When Ga2Pt4ZrMg (space group Amm2) is calculated with DFT (PBEsol), the average volume per atom is 16.2 Å3/atom.
We ran r2SCAN meta-GGA on PbBeNa2P2 (space group P3m1) (-1% (0001) biaxial strain) and found that its average volume per atom is 21.5 Å3/atom.
When Ga5In2PSb6 (space group R3m) is calculated with PET-OMAD-S (machine-learned potential), the average volume per atom is 28.9 Å3/atom.
We ran HSE06+D3 on GeS2 (space group P4_2/nmc) (external pressure of 2 GPa) and found that its average volume per atom is 21.2 Å3/atom. In experiments on GeS2 (I-42d) at ambient pressure, the volume is 22.88 Å³/atom (diffraction).
We ran PET-OMat-S (machine-learned potential) on ordered InGaSn0.5Ge0.5Te3 (space group Amm2) and found that its average volume per atom is 29.4 Å3/atom.
We ran HSE06 hybrid DFT on Sc5SiSeS3 (space group Cm) (-3.6% biaxial strain in the (010) plane) and found that its average volume per atom is 17.5 Å3/atom.
When C20H13Br2N (space group P-1) is calculated with rVV10, the average volume per atom is 11.4 Å3/atom.
When Ti3Pt2Cu2Al (space group Pmm2) is calculated with DFT (PBEsol), the average volume per atom is 14.7 Å3/atom.
When HfZnCuLiS4 (space group P222) (+2% uniaxial deformation along [010]) is calculated with PET-MAD-S 1.6 (machine-learned potential), the average volume per atom is 20.5 Å3/atom.
When Au2PbBaAs2 (space group P-3m1) (+1.6% (11-20) biaxial strain) is calculated with r2SCAN meta-GGA, the average volume per atom is 26.0 Å3/atom.
When BiBaO3 (space group Fm-3m) is calculated with MACE-MPA-0 (machine-learned potential), the average volume per atom is 17.3 Å3/atom. Experiment gives BiBaO3 (C2/m) a volume of 16.51 Å³/atom (diffraction).
We ran SevenNet-l3i5 (machine-learned potential) on InHf2Te4 (space group P2/m) (+3% uniaxial deformation along [010]) and found that its average volume per atom is 35.2 Å3/atom.
We ran PET-OMat-S (machine-learned potential) on AlCuAu2Te4 (space group Aem2) (external pressure of 1 GPa) and found that its average volume per atom is 28.8 Å3/atom.
We ran DFT (PBEsol) on BiCd3Cl3 (space group Pm) (remark: doubtful: the cells may differ in a second way, such as a distortion that only some of them made, so their differences needn't come from the stated change) and found that its average volume per atom is 31.1 Å3/atom.
When CO2 (space group P4_2/mnm) is calculated with MACE-MPA-0+D3(BJ) (machine-learned potential) (remark: doubtful: it relaxed to a cell whose proportions differ from the given one's by over 8%), the average volume per atom is 17.1 Å3/atom. Measurements on CO2 (Pa-3) find a volume of 14.82 Å³/atom (150 K, diffraction).
We ran PET-OMat-S (machine-learned potential) on Co3Pt2 (space group P-3m1) and found that its average volume per atom is 13.1 Å3/atom.
We ran HSE06 hybrid DFT on Fe4Ir2GaSn (space group P-4m2) and found that its average volume per atom is 14.2 Å3/atom.
We ran GFN1-xTB (tight binding) on Al7P3As3Sb (space group Imm2) and found that its average volume per atom is 21.9 Å3/atom.
When GaTi5 (space group Cmmm) is calculated with HSE06 hybrid DFT, the average volume per atom is 16.6 Å3/atom.
When CaBaAsBr (space group R-3m) is calculated with SevenNet-0 (machine-learned potential), the average volume per atom is 35.7 Å3/atom.
When GaFeMnV (space group F-43m) is calculated with SevenNet-0 (machine-learned potential), the average volume per atom is 11.9 Å3/atom.
We ran HSE06 hybrid DFT on ordered Ba1.5Sr0.5GeO4 (space group Amm2) and found that its average volume per atom is 14.4 Å3/atom.
We ran r2SCAN meta-GGA on ordered EuMg0.5Zn0.5Al3 (space group C222) (+1.5% (100) biaxial strain) and found that its average volume per atom is 21.8 Å3/atom.
We ran r2SCAN+D3(BJ) on C10H12O8 (space group P-1) (external pressure of 3 GPa) and found that its average volume per atom is 8.2 Å3/atom. In experiments on C10H12O8 (P-1) at ambient pressure, the volume is 9.93 Å³/atom (295 K, diffraction).
We ran MACE-MPA-0 (machine-learned potential) on Pt3Nb (space group I4/mmm) and found that its average volume per atom is 16.0 Å3/atom. In experiments on Pt3Nb (P21/m), the volume is 15.35 Å³/atom (diffraction).
We ran r2SCAN+SOC on SnTi3 (space group Pm-3m) (+2.4% (110) biaxial strain) and found that its average volume per atom is 18.5 Å3/atom.
When Hf3S4Te2 (space group P3m1) is calculated with r2SCAN+D3(BJ), the average volume per atom is 24.8 Å3/atom.
We ran r2SCAN meta-GGA on LaTlSeTe (space group P-6m2) and found that its average volume per atom is 35.3 Å3/atom.
When In2Sc2P3F3 (space group C2) (-3% uniaxial deformation along [010]) is calculated with PET-MAD-S 1.6 (machine-learned potential), the average volume per atom is 20.4 Å3/atom.
We ran r2SCAN meta-GGA on Cu8SnGe (space group P422) and found that its average volume per atom is 14.1 Å3/atom.
When TiLa3O4Cl5 (space group Pnma) (-2% (100) biaxial strain) is calculated with DFT (PBEsol), the average volume per atom is 18.4 Å3/atom.
When Ga6O (space group R-3m) is calculated with r2SCAN meta-GGA, the average volume per atom is 20.4 Å3/atom.